Simulation summary

compound & symmetry & expt. & theory & G0W0 onset of fast hole-initiated impact ionisation [eV] & hot-electron lifetime 15 eV above the conduction band edge (G0W0) [fs] & calculated E$_g$ (G0W0, as used in the ionization rates) [eV] \\
\hline
tetragonal SrTiO3 & I4/mcm & band gap 3.22 eV (perovskite, single crystal, 8 K, photoluminescence) & G0W0 from r²SCAN & 14.7 & 1.07 & 3.67 \\